Computed values

compound; space group; method; net moment [μB per atom]; measured
Ni₅Zr; Cmmm; DFT (r2SCAN); 0.18; -
MnIn2Cl2F2; C2/m; r²SCAN+U+rVV10; 0.00; -
Y3MgFe; C2/m; DFT (r2SCAN); 0.00; -
UAl3C3; P63/mmc; DFT (r2SCAN); 0.00; -
AcCrO₄; I4₁/amd; r²SCAN+U; 0.00; -
Cr₈Mn; I4/mmm; DFT (r2SCAN); 0.00; -
Fe₂LaSi; R3̄m; DFT (r2SCAN); 0.00; -
RbCuScS3; Cmcm; DFT (r2SCAN); 0.00; -
AgBr₅MnNa₂; Cmc2₁; r²SCAN+U+rVV10; 0.00; -
Ba₃Co₂Cu₆O₂₄Sr₅; Cm; DFT (r2SCAN); 0.02; -
Y8Zn2S; C2/m; DFT (r2SCAN); 0.00; -
Cu₃Ni₃Se₈; R3̄m; DFT (r2SCAN); 0.12; -
CaO₈P₂V; C2/m; r²SCAN+U; 0.00; -
FeNi12Cu3; P4/mmm; DFT (r2SCAN); 0.65; -
CuZnSnO4; Imma; r²SCAN+U; 0.00; -
Sc6Co2Ge; Immm; DFT (r2SCAN); 0.00; -
CuNiPd₄; P4/mmm; DFT (r2SCAN); 0.31; -
BaCo2O4; Pmmn; r²SCAN+U; 0.00; -
melilite-type CoGe₂O₇Sr₂; -; r²SCAN+U; 0.00; saturation moment per atom = 0.275 μB (in a saturating field, along c, 1.4 K, pulsed-field magnetization)
CoNbTe₂; P2₁/c; r²SCAN+rVV10; 0.00; -
CdLaTl; P6₃/mmc; DFT (r2SCAN); 0.10; -
Tl2MnIn2Cl6; C2/m; r²SCAN+U+rVV10; 0.00; -
CeGdGa2I2; P3m1; r²SCAN+rVV10; 0.00; -
Co₂RhS₄; C2/m; DFT (r2SCAN); 0.00; -
K₄La₃NpTe₈; R3̄m; r²SCAN+rVV10; 0.25; -
YVF5; C2/c; r²SCAN+U; 0.00; -
Ba₃O₆Pu; P2₁/c; DFT (r2SCAN); 0.00; -
Au₆Cu₂Mn; C2/m; DFT (r2SCAN); 0.00; -
CrPt4Cu3; I4/mmm; DFT (r2SCAN); 0.39; -
Mn; I4̄3m; DFT (r2SCAN); 0.37; -
LaO₆Rh₂Sr; Imm2; DFT (r2SCAN); 0.10; -
LiO₆Sr₃Tc; R3̄c; DFT (r2SCAN); 0.00; -